Calculated properties

With DFT-HSE06, we obtain for the (11-20) surface of MgPb2Sn2S5 [R3m] (8.0 Å film) an ionization energy of 5.02 eV. With rMS-RPBEl, we obtain for Al-site Fe (3-fold site) in D011 NiAl3 (Fe doping level: 4.17%) an electronic density of states near the Fermi level (within about 0.4 eV) of 0.339 states/eV per atom, a spin polarisation near the Fermi level of -6.34 %, a net spin magnetisation per cell of 2.03 μ_B and a largest on-site spin moment of 2.120 μ_B. Calculations on tetragonal SrRuSi3 [I4mm] with DFT-r2SCAN yield a calculated band gap Eg of 0.00 eV. Calculations on Al2Ga2PSb3 [Amm2] with MACE-MPA-0 (machine-learned potential) yield a transverse sound velocity vt of the polycrystalline aggregate of 2.472 km/s and a ΘD (elastic) of 272.3 K. With DFT-PBEsol, we obtain for a (10-10) film of KCoCl3 (about 12 Å thick (on the ordered crystal's own axes)) a WF of 4.66 eV. Calculations on Sn substituting for As in Bi3AsS3 [P21/m] (1 in 4) with DFT-r2SCAN yield a cell length a of 8.390 Å, a lattice parameter b of 4.144 Å, a cell parameter along the c axis of 11.67 Å, an avg. dopant–NN distance (6 neighbors) of 3.076 Å and a lattice volume change on a per-atom basis of 1.331 %. With DFT-r2SCAN, we obtain for tetragonal K2MgSnTe4 [I-42m] a cell length a of 8.736 Å and a cell parameter along the c axis of 7.322 Å. With DFT-r2SCAN, we obtain for a neutral Zr vacancy in cubic FeZrF6 [Fm-3m] (cell size N_atoms = 32) (remark: doubtful: the run may have ended in a false, metastable or unconverged electronic or spin state) an electronic density of states near the Fermi level (within about 0.4 eV) of 0.246 states/eV per atom and a spin polarisation near the Fermi level of -6.33 %. Calculations on cubic Mg2Si [Fm-3m] with r2SCAN+rVV10 yield an atomic volume of 21.0 Å³/atom. Measurements on Mg2Si (Fm-3m) find a volume of 21.22 Å³/atom (diffraction). Calculations on orthorhombic Mg4CoRh3Si2 [Amm2] with DFT (LDA) yield an electronic density of states near the Fermi level (within about 0.4 eV) of 0.462 states/eV per atom. With r2SCAN+rVV10, we obtain for N-site Br (site 2 of 2) in anti-bixbyite Mg3N2 (1 out of 16) (remark: doubtful: the moment doesn't fit the electron count, so bands are partly filled on this k-mesh) a net spin magnetisation per cell of 0.889 μ_B and a largest on-site spin moment of 0.028 μ_B. Calculations on a (110) slab of tetragonal PtNi2CuAl4 [P4mm] (film thickness 6.2 Å) with r2SCAN+rVV10 (remark: doubtful) yield an electronic density of states near the Fermi level (within about 0.2 eV) of 0.456 states/eV per atom.